formula  space group  system  theory  remark  volume [Å³/atom]  expt.
tetragonal W2RhAl  I4/mmm, no. 139  -  HSE06  -  14.8  -
orthorhombic ordered Al2Hf0.5Ti0.5O5  Amm2, no. 38  -  BEEF-vdW  -  10.9  -
monoclinic Lu5ScBi3Te3  Cm, no. 8  -  PET-OMAD-S (machine-learned potential)  -  27.7  -
hexagonal BaZn2Al3  P6/mmm, no. 191  -  PET-OMAD-S (machine-learned potential)  -  20.2  -
InAlSb2  R3m  -0.75% biaxial strain in the (0001) plane  PET-OMAD-S (machine-learned potential)  -  31.4  -
AlB2-type ScB2  P6/mmm, no. 191  +1.6% (0001) biaxial strain  PET-OMat-S (machine-learned potential)  -  10.4  unstrained ScB2 (P6/mmm): volume 10.08 Å³/atom (diffraction)
tetragonal Ti2Zr2N  P4/mmm, no. 123  -  HSE12  -  16.2  -
rhombohedral CsRhSe2  R-3m, no. 166  -  r2SCAN  -  25.6  -
tetragonal VPd  P4/nmm, no. 129  -  PET-OMat-S (machine-learned potential)  -  14.4  -
orthorhombic Ga2STe2  Imm2, no. 44  -  PBEsol  -  27.9  -
rhombohedral Nb2GaC  R-3m, no. 166  -  optB86b-vdW  -  14.5  -
monoclinic Co2B  C2/m, no. 12  -  PBEsol  -  8.6  Co2B (I4/mcm): volume 8.85 Å³/atom (diffraction)
monoclinic Sc2NbVO7  Cm, no. 8  -  HISS  -  13.4  -
rhombohedral Lu2BiSbO6  R3, no. 146  +0.5% (0001) biaxial strain  r2SCAN  doubtful  16.9  -
tetragonal Hf4IrAu  P4/mmm, no. 123  uniaxial strain ∥ [001]: +3%  LDA  -  18.7  -
orthorhombic MgLa2  Cmcm, no. 63  -0.5% (001) biaxial strain  PBEsol  -  31.3  -
β-HgS  -  +2% (001) biaxial strain  WC  -  25.2  unstrained HgS (F-43m): volume 25.05 Å³/atom (diffraction)
monoclinic NaLiCdO2  C2/m, no. 12  -  MACE-MPA-0 (machine-learned potential)  -  13.8  -
ZrTa2PdZn2  I4mm  -  r2SCAN  -  16.8  -
rhombohedral Y2IrNi3  R-3m, no. 166  -  SOGGA11  -  16.8  -
trigonal ScGeIO6  P312, no. 149  -  HSE06  -  13.1  -
Mg3RhGa2  Immm  +2% uniaxial strain along [100]  MACE-MPA-0 (machine-learned potential)  doubtful: it relaxed to a cell whose proportions differ from the given one's by over 8%  18.4  -
triclinic LiSrCuCl5F  P1, no. 1  -  PBEsol  -  20.8  -
trigonal ZrMo2Se8  P-3m1, no. 164  -  PET-OMAD-S+D3(BJ) (machine-learned potential)  doubtful: it relaxed to a cell whose proportions differ from the given one's by over 8%  25.7  -
tetragonal Ti2MoAl  P4/mmm, no. 123  -  r2SCAN  -  16.0  -
monoclinic SrAl2O4  P21/m, no. 11  -  PBEsol  -  11.1  SrAl2O4 (P21): volume 13.71 Å³/atom (diffraction)
Cs2Ag2HfSeS3  P1  -  HSE06  -  30.9  -
rhombohedral CaMgZnWO6  R3, no. 146  -  r2SCAN  -  11.5  -
tetragonal InGa2P3  I-4m2, no. 119  -  GFN1-xTB (tight binding)  -  23.4  -
Pt2CuAl  P4/mmm  -  r2SCAN+rVV10  -  13.6  -
trigonal InGa2Al3Sb6  P3m1, no. 156  +2% (11-20) biaxial strain  AM05  -  31.0  -
cubic TiIrCoAl  F-43m, no. 216  -  PBEsol  -  13.2  -